Computed values

At the PBE+D3(BJ) level, hexagonal ZrSeTe (P6̄m2) (uniaxial strain ε = +1% along [112̄0]) shows an average lateral strain of -0.442 %.

According to TPSS, Nb (Im-3m) has an average volume per atom of 17.9 Å3/atom. As measured, Nb (Im-3m) has a volume of 17.98 Å³/atom (diffraction).

According to SevenNet-0 (machine-learned potential), orthorhombic FeCo₂Ga (Cmmm) has an average volume per atom of 11.8 Å3/atom. When FeCo2Ga (Fm-3m) is measured, the volume is 11.80 Å³/atom (diffraction).

According to PBEsol, orthorhombic ordered SrHf₀.₅Ti₀.₅O₃ (Amm2) (uniaxial strain ε = -1.2% along [100]) has an average volume per atom of 12.9 Å3/atom.

At the PBEsol level, SnSi11 (P-4m2) (+3% biaxial strain in the (001) plane, other dimensions held) shows an average nearest-neighbor distance of 2.427 Å, a shortest Si–neighbor distance in the first coordination shell of 2.408 Å and a d_max from Si to its first coordination shell of 2.577 Å.

At the PET-OMat-S (machine-learned potential) level, TaV2NbSi4 (Pmmm) (at 12 GPa) shows an average volume per atom of 13.6 Å3/atom.

At the PBEsol level, CsSnI₂Br perovskite (P4/mmm) (uniaxial strain ε = -1.5% along [100]) (remark: without LO-TO splitting) shows an ω_max(Γ) of 72 cm-1.

At the PBE level, CuPt-type In₀.₅Al₀.₅P (+2.25% [112̄0] uniaxial strain, lateral dimensions fixed) shows an elastic strain energy of 4.532 meV atom⁻¹ and a stress along the uniaxial loading direction (positive for tension) of 2.707 GPa.

According to LDA, SrCaVO4 (I4mm) (+3% shear strain between [110] and [001]) has a D(E) averaged from about 0.2 eV below to about 0.2 eV above EF of 0.329 states/eV per atom, a spin polarization P close to the Fermi level of 69.94 %, a maximum spin magnetic moment on a single atom of 0.530 μB, an elastic strain energy of 2.512 meV atom⁻¹ and a shear stress σs of 2.267 GPa.

According to LDA, trigonal In₂AlN₃ (P3̄m1) (pressure: 2 GPa) has an average volume per atom of 10.7 Å3/atom.

At the TASK level, trigonal ordered Mg₀.₅Zn₀.₅S₀.₅Se₀.₅ (P3m1) (+3% equibiaxial strain in (0001)) shows an electron effective mass of 0.25 m_e.

At the SevenNet-l3i5 (machine-learned potential) level, orthorhombic SiO₂ (silica) (Fddd) (uniaxial strain ε = -0.5% along [100]) shows an elastic strain energy of 0.135 meV atom⁻¹ and a stress along the uniaxial loading direction (positive for tension) of -0.619 GPa.

At the PBE+D3(BJ) level, WS2 (P63/mmc) (-3% biaxial strain in the (0001) plane) shows a perpendicular strain ε⊥ along the (0001) normal of 1.027 %.

At the PBEsol level, trigonal HfSi₅C₆ (P3m1) shows a ΔHf of -0.16 eV/atom.

At the PET-OMat-S (machine-learned potential) level, rhombohedral TiBiFe₂O₆ (R3) (remark: without LO-TO splitting) shows an ω_max(Γ) of 610 cm-1.

According to MACE-MPA-0 (machine-learned potential), trigonal NbMo₃C₂N₂ (P3m1) has an average volume per atom of 10.5 Å3/atom.